First-principles data

crystal  symmetry  case  theory  remark  V/N [Å3/atom]  lab value
tetragonal V2MoIr  P4/mmm  -  HSE12s  -  13.7  -
tetragonal BaCu2Ga2  I4/mmm  -  r²SCAN  -  21.1  -
Mo4InGeC2  P-6m2  -  LDA  -  13.5  -
monoclinic MgCdZn2Se2S2  C2  (001) in-plane biaxial strain of -1.5%  MACE-MPA-0 (machine-learned potential)  -  23.8  -
cubic MgZr3N  Pm-3m  -  PET-OMAD-S (machine-learned potential)  -  17.9  -
NbTaMo4  P3m1  -  BEEF-vdW  -  16.6  -
trigonal MgAgCl3  P-31m  (11-20) in-plane biaxial strain of +1.2%  PBEsol  -  22.9  -
cubic KRbNaInF6  F-43m  -  PBEsol+D3(BJ)-ATM  -  15.6  -
tetragonal LaRhAl4Si2  P4/mmm  -  PET-OMat-S (machine-learned potential)  -  18.4  -
tetragonal LaCoGe  P4/nmm  -  PBEsol  doubtful: it relaxed to a cell whose proportions differ from the given one's by over 8%  19.8  volume = 20.60 Å³/atom (diffraction)
monoclinic In3SiCN3  Pm  -  SCAN+rVV10  -  13.8  -
NbAgNi4  F-43m  -  optB88-vdW  -  12.8  -
tetragonal Hf2CN  I41/amd  -  WC  -  11.9  -
tetragonal Rh5Ru  P4/mmm  -  r²SCAN  -  13.7  -
chalcostibite CuSbS2  -  -1.6% axial strain in the [010] direction  MACE-MPA-0 (machine-learned potential)  -  21.2  unstrained CuSbS2 (Pnma): volume = 20.70 Å³/atom (diffraction)
trigonal La3GeTe2  P-3m1  -  AM05  -  31.9  -